First-principles data

When Ir2Ga3 intermetallic (P-3m1) is calculated with r²SCAN (remark: without LO-TO splitting), the top zone-centre optical mode is 242 cm^-1.
When the calcium magnesium sulfide CaMgS2 (Cmcm) is calculated with GGA-PBEsol (remark: without LO-TO splitting), the top zone-centre optical mode is 375 cm^-1.
We ran PET-OMat-S (machine-learned potential) on YCuPdIn intermetallic (F-43m) (on the lattice of YPtPdIn) (remark: without LO-TO splitting) and found that its top zone-centre optical mode is 161 cm^-1.
We ran GGA-PBEsol on the scandium aluminum nitride Sc2AlN3 (I4/mmm) (+1.5% uniaxial strain along [001]) (remark: without LO-TO splitting) and found that its top zone-centre optical mode is 686 cm^-1.
When TaZn intermetallic (P4/mmm) is calculated with PET-MAD-S 1.6 (machine-learned potential) (remark: without LO-TO splitting), the top zone-centre optical mode is 229 cm^-1.
When CdOSrTe (P63mc) is calculated with HISS (remark: without LO-TO splitting), the top zone-centre optical mode is 539 cm^-1.
We ran HSE06 on CHf2Si (P63/mmc) (remark: without LO-TO splitting) and found that its top zone-centre optical mode is 599 cm^-1.
Experimentally, BeSe (F-43m) has a highest zone-centre phonon of 501 cm⁻¹ (film, Raman scattering). We ran GGA-PBEsol on zincblende BeSe (F-43m) (remark: without LO-TO splitting) and found that its top zone-centre optical mode is 509 cm^-1.
We ran GGA-PBEsol on BaAg2P2 (I4/mmm) (remark: without LO-TO splitting) and found that its top zone-centre optical mode is 348 cm^-1.
We ran HSE06 on Sr2Zn2Al intermetallic (Immm) (remark: without LO-TO splitting) and found that its top zone-centre optical mode is 267 cm^-1.
When the titanium zinc arsenide Ti6ZnAs2 (P-62m) is calculated with PET-OMat-S (machine-learned potential) (remark: without LO-TO splitting), the top zone-centre optical mode is 314 cm^-1.
We ran GGA-PBEsol on TaNbBi2 intermetallic (Pmm2) (-2% biaxial strain in the (010) plane) (remark: doubtful: it relaxed to a cell whose proportions differ from the given one's by over 8%; without LO-TO splitting) and found that its top zone-centre optical mode is 219 cm^-1.
When the titanium osmium silicide TiOs2Si (Fm-3m) is calculated with r²SCAN (remark: without LO-TO splitting), the top zone-centre optical mode is 308 cm^-1.
We ran r²SCAN on HfNi3 intermetallic (Pm-3m) (on the lattice of HfIr3) (remark: without LO-TO splitting) and found that its top zone-centre optical mode is 144 cm^-1.
When Ca5Se4Te (Immm) (at 0.5 GPa) is calculated with r²SCAN (remark: without LO-TO splitting), the top zone-centre optical mode is 245 cm^-1.
As measured, unstrained Al2MgO4 (cubic spinel, Fd-3m) has a highest zone-centre phonon of 768 cm⁻¹ (single crystal, confocal Raman). When Al2MgO4 spinel (+2.4% uniaxial strain along [111]) is calculated with r²SCAN+D3(BJ) (remark: without LO-TO splitting), the top zone-centre optical mode is 766 cm^-1.
When C5Si3Ta2 (P3m1) is calculated with MACE-MPA-0 (machine-learned potential) (remark: without LO-TO splitting), the top zone-centre optical mode is 743 cm^-1.
We ran SOGGA on In2Ga3NAs4 (R3m) (+3% biaxial strain in the (0001) plane) (remark: without LO-TO splitting) and found that its top zone-centre optical mode is 566 cm^-1.
When Au3Sn2In intermetallic (P-6m2) is calculated with GGA-PBEsol (remark: without LO-TO splitting), the top zone-centre optical mode is 150 cm^-1.
When As2CdP2Sn2Zn (C2) (+2% uniaxial strain along [001]) is calculated with r²SCAN (remark: without LO-TO splitting), the top zone-centre optical mode is 326 cm^-1.
We ran MACE-MPA-0 (machine-learned potential) on Mn4Pt3Ni intermetallic (P4/mmm) (on the lattice of Mn4Co3Ni) (remark: without LO-TO splitting) and found that its top zone-centre optical mode is 333 cm^-1.
We ran WC on Na2Li2CaP2 (R-3m) (remark: without LO-TO splitting) and found that its top zone-centre optical mode is 420 cm^-1.
When Be4Se3Te (Amm2) is calculated with r²SCAN (remark: without LO-TO splitting), the top zone-centre optical mode is 562 cm^-1.
We ran GGA-PBEsol on MoPt intermetallic (Pmma) (-2.4% biaxial strain in the (010) plane, other dimensions held) (remark: without LO-TO splitting) and found that its top zone-centre optical mode is 256 cm^-1.